Simulation summary

crystal  symmetry  case  functional  remark  result  experiment
BeCd2ZnSe4  Pm  +1.5% biaxial strain in the (100) plane  mBJ  -  mean electron mass 0.20 m_e  -
SnGeSi  Imm2  +1% uniaxial strain along [100]  DFT (r2SCAN)  doubtful: the gap is so narrow that the bands may be crossed or inverted  computed smallest direct gap 0.060 eV  -
CdMnAsCl  R3m  -  DFT-PBE  not the ground state  net moment 1.15 μB/atom  -
InGaAsBi  Cm  on the lattice of InGaAsSb  vdW-DF-C09  -  computed band gap 0.00 eV  -
Ti2SiGe  P-6m2  -  DFT (r2SCAN)  -  mean Fermi velocity 3.783 10⁵ m/s  -
rhombohedral perovskite LaAlO3  -  +1% uniaxial strain along [0001]  DFT-PBEsol  -  mean transverse strain -0.196 %  -
CuTe  Fm-3m  -  DFT-PBE  -  energy of formation 0.02 eV/atom  CuTe (Pmmn): formation enthalpy -6 kcal/mol (298 K)
ScFeCl6  -  sheet, -1% biaxial strain in its plane  rSCAN  -  net moment 0.62 μB/atom  -
ordered AlP0.5As0.5  R3m  +0.75% uniaxial strain along [11-20]  GFN1-xTB (tight binding)  -  energy relative to the unstrained cell 0.334 meV/atom; uniaxial stress, positive in tension 0.658 GPa  -
SrC2N2Se2  C2/c  -  HSE06@PBE  -  computed smallest direct gap 4.420 eV  -
MgGd4Pt  F-43m  -  PBE+U  -  volume 28.9 Å³/atom  -
Cs2Mg5Sn3  I4/mmm  -  DFT-PBEsol  doubtful  density of states within about 0.2 eV of the Fermi level 0.230 states/eV per atom  -
CuO  P42/mmc  -  DFT-PBEsol  -  density of states within about 0.2 eV of the Fermi level 0.555 states/eV per atom; mean Fermi velocity 2.997 10⁵ m/s  -
TaTeSe  -  nanosheet, on the lattice of MoTeSe  DFT (r2SCAN)  -  density of states within about 0.2 eV of the Fermi level 0.912 states/eV per atom  -
NbCrCN  P3m1  -  DFT-PBEsol  -  energy of formation -0.48 eV/atom  -
ordered Si0.5Ge0.125Sn0.375  Cm  -1.5% biaxial strain in the (001) plane  GFN1-xTB (tight binding)  -  energy relative to the unstrained cell 3.280 meV/atom; mean in-plane stress, positive in tension -1.063 GPa  -
Tl6SiGeF14  Cmmm  -1.2% biaxial strain in the (100) plane  DFT (r2SCAN)  -  longest distance from Si to its first shell of neighbours 1.701 Å; strain normal to the (100) plane 1.149 %  -
In4AlP2Sb3  R3m  -  DFT-PBEsol  -  volume 29.7 Å³/atom  -
AlBN2  P3m1  -4.5% biaxial strain in the (0001) plane  DFT (LDA)  -  computed smallest direct gap 4.725 eV  -
Hf3Nb2N5  R-3m  -  rev-vdW-DF2  -  density of states within about 0.2 eV of the Fermi level 0.342 states/eV per atom  -
wurtzite ZnTe  -  +0.5% biaxial strain in the (0001) plane  DFT (r2SCAN)  -  computed smallest direct gap 1.658 eV  ZnTe (P63mc): band gap 2.3 eV (nanostructure, micro-photoluminescence of single nanowires at room temperature)
CuPt-ordered Ga0.5Al0.5As  R3m  +3% uniaxial strain along [1-100], other dimensions held  PBE+D3(BJ)  -  energy relative to the unstrained cell 8.211 meV/atom; uniaxial stress, positive in tension 3.772 GPa  -
Ta2WMoSe8  P3m1  +1.5% uniaxial strain along [11-20]  DFT (LDA)  -  density of states within about 0.4 eV of the Fermi level 0.358 states/eV per atom  -
24R-SiC  -  +3% biaxial strain in the (0001) plane, other dimensions held  GFN1-xTB (tight binding)  -  hole mass (harmonic mean over directions) 0.768 m_e  unstrained SiC (α, P63mc): hole mass 1 m_e (weighted average)
Rb2AgMnF6  Fm-3m  +0.8% uniaxial strain along [111]  vdW-DF-cx  -  net moment 0.40 μB/atom  -
Li2MoNi3O8  P6_3mc  -  PBE+U  -  volume 10.2 Å³/atom  -
hexagonal-diamond Ge  -  +1.2% shear strain between [11-20] and [0001]  GFN1-xTB (tight binding)  -  energy relative to the unstrained cell 0.296 meV/atom; shear stress 0.321 GPa  -
Fe2Co  Fmmm  +1.5% biaxial strain in the (010) plane, other dimensions held  DFT (LDA)  -  density of states within about 0.2 eV of the Fermi level 0.635 states/eV per atom; mean Fermi velocity 4.142 10⁵ m/s; spin polarisation near the Fermi level -46.55 %; largest spin moment on one atom 2.589 μB  -
ordered AlSb0.5As0.5  P-4m2  -  PET-MAD-S 1.6 (machine-learned potential)  -  energy of formation -0.40 eV/atom  -
YGe2  P6/mmm  -  DFT-PBEsol  -  density 6.196 g/cm³; mean distance to the nearest neighbour 2.725 Å; lattice constant a 4.345 Å; lattice constant c 3.839 Å; mean distance from the Ge site to its 3 nearest neighbours 2.508 Å  a = 3.935, c = 4.139 Å (AlB2 type)
HfVS4  P-3m1  +2% biaxial strain in the (0001) plane  DFT-PBE  -  net moment 0.18 μB/atom  -
ZnFeC2O6  R-3  -  DFT-PBE  -  net moment 0.40 μB/atom  -